Calculated properties

BaCd$_{2}$P$_{2}$ in P$\bar{3}$m1, #164, biaxial ε$_{∥}$ = +0.5%, (11$\bar{2}$0) plane | DFT (PBE) | lattice parameter along the a axis 4.465 angstrom | c 7.639 angstrom | D$_{calc}$ 5.361 g cm⁻³ | mean nearest-neighbour distance 2.805 angstrom | smallest first-neighbour distance of barium 3.272 angstrom | distance from barium to the furthest atom in its first coordination sphere 3.283 angstrom [experiment: unstrained BaCd2P2 (P-3m1): a = 4.402 Å (powder, Guinier X-ray diffraction)]
Au$_{2}$PbS$_{3}$ in Cc, #9, uniaxial [010] strain of +1% | DFT (PBE) | lattice parameter along the a axis 7.769 angstrom | unit-cell parameter b 16.23 angstrom | c 6.684 angstrom | D$_{calc}$ 5.496 g cm⁻³ | mean nearest-neighbour distance 2.381 angstrom | smallest first-neighbour distance of gold 2.296 angstrom
Li$_{3}$Fe$_{3}$PdO$_{8}$ in R$\bar{3}$m, #166 | r2SCAN meta-GGA | lattice parameter along the a axis 5.928 angstrom | c 14.49 angstrom | D$_{calc}$ 4.777 g cm⁻³ | mean nearest-neighbour distance 2.044 angstrom
ordered CdSe$_{0.375}$Te$_{0.625}$ in Pm, #6, uniaxial [010] strain of -2.4% | r2SCAN meta-GGA | lattice parameter along the a axis 7.924 angstrom | unit-cell parameter b 4.421 angstrom | c 15.05 angstrom | D$_{calc}$ 5.661 g cm⁻³ | mean nearest-neighbour distance 2.721 angstrom | smallest first-neighbour distance of tellurium 2.791 angstrom
Zr$_{3}$Ag$_{3}$Hg$_{2}$ in Pmm2, #25, P = 4 GPa | DFT (PBEsol) | lattice parameter along the a axis 4.910 angstrom | unit-cell parameter b 5.819 angstrom | c 5.262 angstrom | D$_{calc}$ 11.03 g cm⁻³ | mean nearest-neighbour distance 2.879 angstrom | smallest first-neighbour distance of silver 2.828 angstrom
Ba$_{2}$TiTaO$_{6}$ in P4/mmm, #123, uniaxial [001] strain of +1.6% | r2SCAN meta-GGA | lattice parameter along the a axis 4.038 angstrom | c 8.252 angstrom | D$_{calc}$ 7.399 g cm⁻³ | mean nearest-neighbour distance 2.177 angstrom | smallest first-neighbour distance of oxygen 2.019 angstrom | distance from oxygen to the furthest atom in its first coordination sphere 2.103 angstrom
V₂K₃RbF₁₂ in P4̄m2 | PBE+U | lattice parameter along the a axis 6.175 angstrom | c 8.165 angstrom
Sr$_{3}$Si$_{2}$As$_{4}$ in C2/c, #15 | r2SCAN meta-GGA | lattice parameter along the a axis 9.240 angstrom | unit-cell parameter b 16.90 angstrom | c 7.413 angstrom | D$_{calc}$ 4.210 g cm⁻³ | mean nearest-neighbour distance 2.614 angstrom | angle between the a and c axes of the conventional cell 122.5 ° [experiment: a = 9.205, b = 16.83, c = 7.376 Å (diffraction structure determination, on the paper's own axes)]
hexagonal WN in P$\bar{6}$m2, #187, biaxial ε$_{∥}$ = -1%, (11$\bar{2}$0) plane | DFT (PBEsol) | lattice parameter along the a axis 2.831 angstrom | c 2.849 angstrom | D$_{calc}$ 16.47 g cm⁻³ | mean nearest-neighbour distance 2.167 angstrom | smallest first-neighbour distance of tungsten 2.167 angstrom | distance from tungsten to the furthest atom in its first coordination sphere 2.177 angstrom [experiment: WN (hexagonal, WC type (Bh), P-6m2): a = 2.893, c = 2.826 Å (possibly oxygen-containing); unstrained WN (hexagonal, P-6m2): density = 15940 kg/m³]
CoSn$_{2}$As$_{2}$O$_{10}$ in P2$_{1}$/c, #14 | PBE+U | lattice parameter along the a axis 7.789 angstrom | unit-cell parameter b 7.862 angstrom | c 7.562 angstrom | angle between the a and c axes of the conventional cell 117.7 °
orthorhombic tridymite (SiO$_{2}$) in C222$_{1}$, #20 | DFT (PBEsol) | lattice parameter along the a axis 4.975 angstrom | unit-cell parameter b 8.842 angstrom | c 8.331 angstrom | D$_{calc}$ 2.178 g cm⁻³ | mean nearest-neighbour distance 1.624 angstrom [experiment: a = 5.034, b = 8.755, c = 8.212 Å (diffraction, on the paper's own axes), density = 2.26 g/cm³ (α-tridymite)]
Pt$_{4}$Pd in R$\bar{3}$m, #166, biaxial ε$_{∥}$ = -0.8%, (0001) plane | DFT (PBE) | lattice parameter along the a axis 2.774 angstrom | c 34.69 angstrom | D$_{calc}$ 19.10 g cm⁻³ | mean nearest-neighbour distance 2.774 angstrom | smallest first-neighbour distance of palladium 2.774 angstrom | distance from palladium to the furthest atom in its first coordination sphere 2.796 angstrom
ordered GeS$_{0.25}$Se$_{0.75}$ in Pm, #6 | rev-vdW-DF2 | lattice parameter along the a axis 4.371 angstrom | unit-cell parameter b 3.840 angstrom | c 10.88 angstrom | D$_{calc}$ 5.087 g cm⁻³ | mean nearest-neighbour distance 2.543 angstrom | angle between the a and c axes of the conventional cell 90.33 °
Sm2Fe15Co2 in Cm | DFT (PBE) | lattice parameter along the a axis 9.672 angstrom | unit-cell parameter b 8.515 angstrom | c 6.411 angstrom | angle between the a and c axes of the conventional cell 100.3 °
RbGeVO$_{4}$ in Pna2$_{1}$, #33 | PBE+U | lattice parameter along the a axis 9.053 angstrom | unit-cell parameter b 9.721 angstrom | c 5.755 angstrom
Gd$_{4}$N$_{2}$Se$_{3}$ in Pnnm, #58 | PBE+U | lattice parameter along the a axis 7.006 angstrom | unit-cell parameter b 15.23 angstrom | c 3.944 angstrom
PtNi$_{5}$Al$_{2}$ in R$\bar{3}$m, #166, P = 2 GPa | DFT (PBE) | lattice parameter along the a axis 4.066 angstrom | c 20.10 angstrom | D$_{calc}$ 9.392 g cm⁻³ | mean nearest-neighbour distance 2.430 angstrom | smallest first-neighbour distance of nickel 2.372 angstrom | distance from nickel to the furthest atom in its first coordination sphere 3.055 angstrom
TaNbAsP in Cm, #8 | r2SCAN meta-GGA | lattice parameter along the a axis 12.08 angstrom | unit-cell parameter b 3.392 angstrom | c 10.15 angstrom | D$_{calc}$ 9.472 g cm⁻³ | mean nearest-neighbour distance 2.557 angstrom | angle between the a and c axes of the conventional cell 106.3 °
In$_{2}$GaP$_{2}$Bi in P3m1, #156, biaxial ε$_{∥}$ = -0.5%, (0001) plane | r2SCAN meta-GGA | lattice parameter along the a axis 4.254 angstrom | c 10.50 angstrom | D$_{calc}$ 5.755 g cm⁻³ | mean nearest-neighbour distance 2.517 angstrom | smallest first-neighbour distance of indium 2.567 angstrom | distance from indium to the furthest atom in its first coordination sphere 2.907 angstrom
klockmannite CuSe in P63/mmc, at 2.5 GPa | DFT (PBEsol) | lattice parameter along the a axis 3.927 angstrom | c 16.97 angstrom | D$_{calc}$ 6.267 g cm⁻³ | mean nearest-neighbour distance 2.325 angstrom [experiment: CuSe (B18, P63/mmc) at ambient pressure: a = 3.976, c = 17.243 Å; CuSe (klockmannite, P63/mmc) at ambient pressure: density = 6.122 g/cm³ (298 K, X-ray density)]
NiFe in R$\bar{3}$m, #166 | DFT (PBEsol) | lattice parameter along the a axis 2.474 angstrom | c 12.20 angstrom | D$_{calc}$ 8.820 g cm⁻³ | mean nearest-neighbour distance 2.474 angstrom [experiment: NiFe (tetrataenite, P4/mmm): density = 8.28 g/cm³]
In$_{4}$P$_{2}$AsSb in P$\bar{4}$m2, #115 | DFT (PBEsol) | lattice parameter along the a axis 4.309 angstrom | c 12.18 angstrom | D$_{calc}$ 5.271 g cm⁻³ | mean nearest-neighbour distance 2.610 angstrom | smallest first-neighbour distance of antimony 2.768 angstrom | distance from antimony to the furthest atom in its first coordination sphere 2.768 angstrom
ordered W$_{0.5}$Mo$_{0.5}$O$_{3}$, freestanding sheet | DFT (PBE) | lattice parameter along the a axis 3.740 angstrom | unit-cell parameter b 3.776 angstrom | mean nearest-neighbour distance 1.803 angstrom | thickness excluding van der Waals radii 6.467 angstrom | smallest first-neighbour distance of tungsten 1.690 angstrom | distance from tungsten to the furthest atom in its first coordination sphere 1.943 angstrom
MgCrFeO$_{4}$ in C2/c, #15 | PBE+U | lattice parameter along the a axis 8.485 angstrom | unit-cell parameter b 8.507 angstrom | c 6.000 angstrom | angle between the a and c axes of the conventional cell 134.8 °